Computed values

Q: What does r2SCAN+SOC give for Rh3 Ti1 Zr2 (P4/mmm, No. 123)?
A: The E_form is -0.80 eV/atom.

Q: What does PBEsol give for Au1 Ti1 Zn2 (F-43m, No. 216)?
A: The K_0 is 138 GPa.

Q: What does LDA (VWN) give for cobalt monoboride (Pnma, No. 62)?
A: The DOS within ~0.2 eV of E_F is 0.208 states/eV per atom.

Task: estimate the r2SCAN-L result for ordered GaAs0.4Sb0.6 (R3m, No. 160).
Answer: E_form -0.27 eV/atom

Q: What does r2SCAN give for ordered Sc0.25Ga0.25Al0.5N (P2/m, No. 10)?
A: The directional harmonic mean hole mass ⟨1/m_h*⟩⁻¹ is 0.543 m₀.

Q: What does CAM-B3LYP give for Br1 Cl3 K1 Na2 Tl1 (Pm, No. 6) ((001) in-plane biaxial strain of -1.5%)?
A: The theoretical VBM–CBM gap is 7.10 eV.

Task: estimate the HSE06+BSE result for calcium scandium oxide (Fd-3m, No. 227).
Answer: lowest direct exciton binding energy 0.692 eV, lowest optically allowed excitonic transition energy 5.158 eV and n at 589 nm including e–h interaction 2.033

Q: What does HSE06+D3(BJ) give for ordered In0.75Ga0.25Te0.25Se0.5S0.25 (Cm, No. 8)?
A: The mean atomic volume is 27.8 Å3/atom.

Task: estimate the LDA result for BeHgS2 (P-4m2).
Answer: directional harmonic mean hole mass ⟨1/m_h*⟩⁻¹ 0.299 m₀, G_Hill 32.15 GPa, Hill Young's modulus E_H 85.28 GPa, elastic stiffness constant C11 124.5 GPa and elastic stiffness constant C12 42.88 GPa

Task: estimate the HSE06 result for WIn2BiO8 (Cmmm).
Answer: DOS within ~0.4 eV of E_F 0.095 states/eV per atom

Task: estimate the HSE06+D3(BJ) result for I1 Ir1 Te1 (P3m1, No. 156) (remark: doubtful: it relaxed to a cell whose proportions differ from the given one's by over 8%).
Answer: theoretical VBM–CBM gap 0.62 eV

Task: estimate the PET-MAD-S 1.6 (machine-learned potential) result for Mg2Cd3SeTe4 (R3m) (+2.4% biaxial strain in the (10-10) plane).
Answer: mean atomic volume 34.0 Å3/atom

Task: estimate the HISS+SOC result for L12 TaCo3 ((111) in-plane biaxial strain of +2.4%).
Answer: DOS within ~0.2 eV of E_F 0.316 states/eV per atom, Fermi-surface average of v_F 4.360 10⁵ m/s, strain energy per atom 24.26 meV per atom and average of the two in-plane principal stresses (tension taken as positive) 13.36 GPa

Task: estimate the PBEsol result for Al1 As2 B3 P2 (P3m1, No. 156) ((0001) in-plane biaxial strain of +1%) (remark: without LO-TO splitting).
Answer: highest Γ-point phonon frequency 728 1/cm

Task: estimate the r2SCAN result for BiTaO4 (P2/c).
Answer: direction-averaged optical dielectric constant 5.728 and static refractive index n(0) averaged over directions 2.393

Task: estimate the r2SCAN result for chalcopyrite copper indium disulfide ((001) in-plane biaxial strain of +1%).
Answer: theoretical VBM–CBM gap 0.31 eV
In the lab, unstrained CuInS2 (chalcopyrite, I-42d) shows a band gap of 1.53 eV (300 K).